Computed values

We ran DFT-r2SCAN on AuAgCl$_6$ (P312) (+3.38% shear, axes [0001] and [1$\bar{1}$00]) (remark: without LO-TO splitting) and found that its highest phonon wavenumber at q = 0 (without LO–TO splitting) is 305 cm^-1.
When CsLiTeBr$_6$ (P312) is calculated with PBEsol+D3 (remark: doubtful), the directionally averaged hole effective mass (harmonic mean) is 4.677 m₀.
We ran r²SCAN+D3(BJ) on ClF (P21/c) (at 3 GPa) and found that its V/N is 16 Å3/atom.
When Pb$_3$Sn$_2$S$_4$Se (R3m) is calculated with optB88-vdW, the E$_f$ is -0.7 eV/atom.
We ran DFT-PBEsol on NiGe (Pmmn) and found that its lowest zone-center optical phonon frequency (negative if imaginary) is 98.98 cm^-1, its dimensionless electron–phonon coupling λ$_{el}$-ph is 0.226 and its mean free path of electrons at 300 K is 11.76 nm.
We ran TPSS on rock salt InSe (+1.5% biaxial strain parallel to (001)) (remark: doubtful: the k-mesh, or the interpolation on it, may be too coarse) and found that its V/N is 26 Å3/atom.
We ran DFT-r2SCAN on MgLa$_2$O$_4$ (Imma) (at the lattice parameters of MgY$_2$O$_4$) and found that its ⟨d$_{NN}$⟩ is 2.105 angstrom and its average distance from the La site to the atoms in its nearest-neighbour shell is 2.262 angstrom.
When HfZrNbTe$_6$ (P3m1) (+1.6% biaxial strain parallel to (0001)) is calculated with rVV10 (remark: without LO-TO splitting), the highest phonon wavenumber at q = 0 (without LO–TO splitting) is 215 cm^-1.
In experiments on unstrained Cu2GeS3 (Cc), the band gap is 1.59 eV (exciton photoluminescence). When monoclinic Cu2GeS3 (Cc) (-0.75% biaxial strain in the (001) plane) is calculated with DFT-HSE06, the calculated band gap is 1.4 eV.
Experiment gives HfGeO4 (I41/a) a volume of 10.34 Å³/atom (diffraction). When HfGeO$_4$ (I4$_1$/amd) is calculated with DFT-r2SCAN, the V/N is 12 Å3/atom.
We ran DFT-PBEsol on Pd$_2$CuSn$_4$ (R$\bar{3}$m) (+0.8% biaxial strain parallel to (10$\bar{1}$0)) and found that its V/N is 21 Å3/atom.
We ran DFT-PBEsol on BaTiV$_2$O$_8$ (C2/m) and found that its lowest zone-center optical phonon frequency (negative if imaginary) is 26.06 cm^-1, its ⟨ε$_∞$⟩ is 4.527 and its isotropically averaged refractive index n(λ → ∞) is 2.128.
When HfTeHBr (R3m) is calculated with MACE-MPA-0+D3(BJ) (machine-learned potential), the E$_f$ is -1.1 eV/atom.
We ran SG4 on Al$_3$B$_3$As$_4$Sb$_2$ (P3m1) (+1.5% biaxial (0001) strain at constant perpendicular cell length) and found that its total energy per atom referenced to zero strain is 4.884 meV per atom and its avg. in-plane stress (+ = tension) is 2.567 GPa.
We ran MS2 on W$_2$CuGa (Pmmm) (remark: doubtful) and found that its Fermi velocity averaged over the Fermi surface is 5.323 10⁵ m/s.
When HfZr$_4$ (Immm) (+2% biaxial strain parallel to (010)) is calculated with DFT-PBEsol, the lowest zone-center optical phonon frequency (negative if imaginary) is 77.07 cm^-1.
When TiPd$_2$Sn (I4/mmm) is calculated with DFT-r2SCAN, the electronic DOS in a window of about ±0.2 eV centered on the Fermi energy is 0.496 states/eV per atom, the Fermi velocity averaged over the Fermi surface is 3.203 10⁵ m/s, the G$_{VRH}$ is 27.75 GPa, the modulus of elasticity (Hill average) is 78.73 GPa, the C11 is 220.3 GPa and the C12 is 102.9 GPa.
When Ga$_5$Al$_2$P$_3$Sb$_4$ (R3m) (+3% biaxial (0001) strain at constant perpendicular cell length) is calculated with PET-OMAD-S (machine-learned potential), the total energy per atom referenced to zero strain is 18.37 meV per atom and the avg. in-plane stress (+ = tension) is 3.711 GPa.
We ran DFT-HSE06 on InAl$_2$ (I4/mmm) and found that its electronic DOS in a window of about ±0.2 eV centered on the Fermi energy is 0.398 states/eV per atom.
We ran DFT-HSE06 on orthorhombic BaNi$_2$P$_4$ and found that its V/N is 17 Å3/atom.
When In$_5$Al (C2/m) is calculated with BEEF-vdW (remark: doubtful: it includes the strain energy of another functional's geometry), the E$_f$ is 0.1 eV/atom.
We ran optB88-vdW on Ag2AlBS4 (I-4) (-1.5% biaxial strain in the (001) plane) and found that its total energy per atom referenced to zero strain is 1.946 meV per atom and its avg. in-plane stress (+ = tension) is -1.096 GPa.
When WMo (Fd$\bar{3}$m) is calculated with RPA@r²SCAN, the E$_f$ is 0.0 eV/atom.
We ran rVV10 on Ca$_2$Zn$_3$O$_5$ (R3m) and found that its directionally averaged hole effective mass (harmonic mean) is 0.962 m₀.
When PdMg$_5$ (P$\bar{6}$2m) is calculated with BEEF-vdW, the V/N is 20 Å3/atom.
When CaCu$_2$Si$_2$N (I4/mmm) is calculated with MACE-MPA-0 (machine-learned potential), the C44 is 37.16 GPa, the isotropic Poisson ratio (VRH) is 0.346, the polycrystalline P-wave velocity is 5.853 km/s, the aggregate shear-wave velocity V$_S$ is 2.837 km/s and the elastic Debye temperature θ$_D$ is 385.8 K.
When Mo$_2$Sn$_3$Sb (Fmm2) is calculated with DFT-PBEsol, the E$_f$ is -0.1 eV/atom.
We ran DFT-r2SCAN on Pb$_7$S$_2$Se$_2$Te$_3$ (C2/m) and found that its directionally averaged hole effective mass (harmonic mean) is 0.135 m₀.
We ran DFT-PBEsol on In$_4$NAs$_3$ (R3m) (-0.8% biaxial strain parallel to (0001)) and found that its lowest zone-center optical phonon frequency (negative if imaginary) is 31.87 cm^-1.
When Sn$_3$STe$_2$Se$_3$ (P1) is calculated with r²SCAN+D3(BJ) (remark: doubtful: it relaxed to a cell whose proportions differ from the given one's by over 8%), the E$_f$ is -0.4 eV/atom.
When Lu$_2$Sn$_2$O$_7$ (Fd$\bar{3}$m) is calculated with r²SCAN+D3(BJ)-ATM, the V/N is 12 Å3/atom.
We ran DFT-PBEsol on Fe6PbSi (P4/mmm) and found that its electronic DOS in a window of about ±0.2 eV centered on the Fermi energy is 0.795 states/eV per atom, its electron spin polarization in an energy window around E$_F$ is -31.94 %, its G$_{VRH}$ is 63.36 GPa, its modulus of elasticity (Hill average) is 170.9 GPa, its C11 is 312.6 GPa and its C12 is 103.6 GPa.